Within PBE+U, chromium iron oxide (CrFe3O6) (space group R3, rhombohedral) is found to have a total magnetic moment per atom of 0.80 μB per atom.

Within r2SCAN, L12 Pt3Fe (remark: not the ground state) is found to have a total magnetic moment per atom of 1.19 μB per atom. Measurements on Fe0.25Pt0.75 (alloy, Fm-3m) find a saturation moment per atom of 0.94 μB (4.2 K, magnetization).

Within PBE, YNi4Al8 intermetallic (space group I4/mmm, tetragonal) is found to have a total magnetic moment per atom of 0.00 μB per atom.

sodium silver cobalt oxide (Na2AgCoO3) (space group P-1, triclinic) was studied in PBE+U, where its total magnetic moment per atom equals 0.00 μB per atom.

Within PBEsol, V3Mn3Sn2 intermetallic (space group Pm, monoclinic) (under uniaxial strain of +2% in the [010] direction, other dimensions fixed) (remark: doubtful) is found to have a total magnetic moment per atom of 0.51 μB per atom.

Fe2Co2PtNi3 intermetallic (space group P4mm, tetragonal) was studied in PBE, where its total magnetic moment per atom equals 1.40 μB per atom.

Within PBE+D3(BJ), indium vanadium telluride (InVTe4) (space group P-6m2, hexagonal) (antiferromagnetic order between adjacent (10-10) planes) is found to have a total magnetic moment per atom of 0.00 μB per atom.

NaCrSe2 (space group R-3m) (+2% biaxial strain in the (0001) plane) was studied in mBJ, where its total magnetic moment per atom equals 0.75 μB per atom. In the lab, unstrained NaCrSe2 (R-3m) shows a saturation moment per atom of 0.75 μB (single crystal, in a saturating field, 2 K, SQUID magnetometry).